Crystal & Space group & Method & Mean atomic volume [A^3/atom] & measured \\
\hline
trigonal AuI (gold monoiodide) & P-31m, no. 162 & r2SCAN+rVV10 & 34.1 & AuI (P42/ncm): volume = 32.48 Å³/atom (diffraction) \\
monoclinic Au2 Ge2 Pa1 & C2/m, no. 12 & r²SCAN & 20.2 & - \\
arsenopyrite-type rhodium diphosphide & - & r²SCAN & 15.1 & - \\
orthorhombic Cl5 Cs3 Fe1 & Cmcm, no. 63 & r2SCAN+U+rVV10 & 30.7 & - \\
LiCuNiF6 & P42nm & r2SCAN+U & 10.4 & - \\
tetragonal Li2 O4 Pb1 Ti1 & I-42m, no. 121 & r²SCAN & 12.4 & - \\
LiZn2GaO4 & Cmcm & r²SCAN & 11.8 & - \\
monoclinic Cl7 Mo1 Tc1 & P2_1/c, no. 14 & r2SCAN+U+rVV10 & 24.0 & - \\
tetragonal F2 K1 & P4/mmm, no. 123 & PBE & 19.9 & - \\
monoclinic O6 Th1 V2 & C2/m, no. 12 & r²SCAN & 12.2 & - \\
Ca2TiGeO6 & C2/m & HSE06 & 10.7 & - \\
tetragonal KBrF4 (potassium tetrafluorobromate(III)) & I4/mcm, no. 140 & r²SCAN & 17.5 & volume = 17.61 Å³/atom (diffraction) \\
Gd2NF3 & Pmc21 & r²SCAN & 13.6 & - \\
cubic ordered Ba0.5Sr0.5TcO3 & Fm-3m, no. 225 & HSE06 & 12.7 & - \\
monoclinic La2 Ru1 Sn2 & C2/m, no. 12 & r²SCAN & 27.5 & - \\
orthorhombic LiOH (lithium hydroxide) & Ama2, no. 40 & r2SCAN+rVV10 & 7.6 & LiOH (P4/nmm): volume = 9.08 Å³/atom (diffraction) \\